Calculated properties

| compound | symmetry | system | experiment | method | remark | result |
|---|---|---|---|---|---|---|
| InGaP2 | R3m, rhombohedral | - | InGaP2 (alloy, F-43m): highest zone-centre phonon = 372 cm⁻¹ (infrared transmission) | PET-OMat-S (machine-learned potential) | without LO-TO splitting | top zone-centre optical mode 353 cm^-1 |
| BaCdCu | P-6m2 | - | - | r²SCAN | - | intrinsic resistivity at 300 K 25.2 μΩ·cm |
| TiW3B4 | Pmm2 | - | - | PET-OMAD-S (machine-learned potential) | - | shear modulus (VRH average) 188.0 GPa; Young's modulus (Voigt–Reuss–Hill average) 463.0 GPa; VRH Poisson's ratio 0.231; v_L (polycrystal) 6.410 km s⁻¹; isotropic aggregate V_S 3.790 km s⁻¹; θ_D^el 576.6 K |
| φ-AgIn2 | - | -1% (001) biaxial strain | unstrained AgIn2 (I4/mcm): volume = 22.17 Å³/atom (diffraction) | HSE06 | - | volume 22.6 Å³/atom |
| Rb2FeBr4 | I4/mmm | - | - | MACE-MPA-0 (machine-learned potential) | not the ground state | formation energy -1.31 eV per atom |
| ScPd2 | Fddd, orthorhombic | - | - | LDA | - | density of electronic states g(E) within roughly 0.2 eV on either side of the Fermi level 0.466 states/eV per atom |
| B1 cadmium sulphide | - | - | CdS (F-43m): volume = 24.81 Å³/atom (diffraction) | PBEsol | - | volume 19.7 Å³/atom |
| ZnTl2SnAs4 | I-42m | - | - | HISS | - | calculated energy gap 0.00 eV |
| Na2SrOsO6 | Fm-3m, cubic | - | - | r²SCAN | doubtful: two programs disagree under PBEsol | calculated energy gap 1.16 eV |
| HgCd4Se4Te | Imm2, orthorhombic | - | - | PET-OMAD-S (machine-learned potential) | - | volume 29.4 Å³/atom |
| NaScO2 | P63/mmc | - | NaScO2 (R-3m): volume = 11.77 Å³/atom (diffraction) | HSE06 | - | volume 11.8 Å³/atom |
| Ba2Y2LiAg3 | I4mm, tetragonal | -1.5% strain applied along the [001] axis | - | r²SCAN | - | lowest zone-center optical phonon frequency (negative if imaginary) 45.98 cm^-1 |
| Pt2CuAl | P4/mmm, tetragonal | - | - | HISS | - | volume 13.7 Å³/atom |
| palladium diantimonide (PdSb2) | Pnnm, orthorhombic | +1.2% strain applied along the [010] axis | unstrained PdSb2 (Pa-3): band gap = 0 eV (a metal, no gap) | HSE06 | - | calculated energy gap 0.00 eV |
| TiAl3-type Pd3In | - | at 2.5 GPa | - | WC | - | density of electronic states g(E) within roughly 0.2 eV on either side of the Fermi level 0.431 states/eV per atom; avg. Fermi velocity v_F 6.113 10⁵ m/s |
| TaNb2Rh3 | P4/mmm | - | - | r²SCAN | - | calculated energy gap 0.00 eV |